First-principles data

Calculations on Mn3Si in Pm-3n with HISS (remark: doubtful) yield a volume of 16 Å³/atom. In the lab, Mn3Si (Fm-3m) shows a volume of 11.71 Å³/atom (diffraction). With rVV10, we obtain for BCl3 in P63/m (at 2 GPa) a volume of 22 Å³/atom. Experimentally, BCl3 (P63/m) at ambient pressure has a volume of 26.21 Å³/atom (diffraction). With MACE-MPA-0 (machine-learned potential), we obtain for ZrPtCuSn in #216 a volume of 18 Å³/atom. With r2SCAN-L, we obtain for AlHf4N4 in I4/m a volume of 12 Å³/atom. With SevenNet-l3i5 (machine-learned potential), we obtain for TiGe2O6 in #162 a volume of 10 Å³/atom. Calculations on Sn2Pb2S3Se in #8 with PET-OMat-S (machine-learned potential) yield a volume of 27 Å³/atom. Calculations on In5Ga2Sb3As4 in #160 (-3.6% uniaxial strain along [0001]) with hybrid DFT (HSE06) yield a volume of 29 Å³/atom. With MS0, we obtain for Ca2BiBr in #166 a volume of 33 Å³/atom. With DFT (PBEsol), we obtain for Y3Ag4InO8 in #166 a volume of 16 Å³/atom. Calculations on tetrataenite (NiFe) with hybrid DFT (HSE06) (remark: doubtful: it relaxed to a cell whose proportions differ from the given one's by over 8%) yield a volume of 12 Å³/atom. In experiments on it, the volume is 11.49 Å³/atom (diffraction). With DFT (r2SCAN), we obtain for CaRh2ZnSi in #107 (at 5 GPa) a volume of 17 Å³/atom. Calculations on Rb2NaCaF6 in #225 (at 6 GPa) with r2SCAN+D3(BJ) yield a volume of 15 Å³/atom. Calculations on V8Ir in #139 with MACE-MPA-0 (machine-learned potential) yield a volume of 13 Å³/atom. Calculations on Li2Ba2PAs in #187 with PET-OMat-S+D3(BJ) (machine-learned potential) yield a volume of 26 Å³/atom. Calculations on LiSb3O4Cl2 in #38 with AM05 yield a volume of 16 Å³/atom. Calculations on ordered Hf0.5Ti0.5Au in #99 with r2SCAN+SOC yield a volume of 18 Å³/atom.